{"compound": "rhombohedral LuAlF6", "space_group": "R-3", "method": "r²SCAN+rVV10", "net magnetic moment μ [μB/atom]": 0.0}
{"compound": "monoclinic ZnNbVO6", "space_group": "Cm", "method": "HSE06", "calculated energy band gap [eV]": 3.8}
{"compound": "MgCuP", "space_group": "Pnma", "method": "r²SCAN+rVV10", "static dielectric constant κ": 21}
{"compound": "PbTiO3", "space_group": "Amm2", "method": "r²SCAN+rVV10", "net magnetic moment μ [μB/atom]": 0.0}
{"compound": "tetragonal BaZrN2", "space_group": "P4/nmm", "experimental value": "band gap = 1.97 eV (polycrystal, optical absorption edge)", "method": "r2SCAN", "calculated energy band gap [eV]": 1.5}
{"compound": "NaCl-type NaBr", "experimental value": "thermal conductivity = 2.5 W/(m K) (273 K, sample pressed at 8000 atm)", "method": "Boltzmann equation in r²SCAN+rVV10", "direction-averaged lattice thermal conductivity κL at 300 K from dispersion-corrected r2SCAN [W/(m K)]": 3.72}
{"compound": "hexagonal Zr2CdC", "space_group": "P63/mmc", "method": "r2SCAN", "resistivity ρ at 300 K [μΩ-cm]": 28}
{"compound": "cubic Sc2OsPt", "space_group": "Fm-3m", "method": "phonons alone in PBEsol, at 300 K", "electron mean free path at 300 K [nm]": 57.3}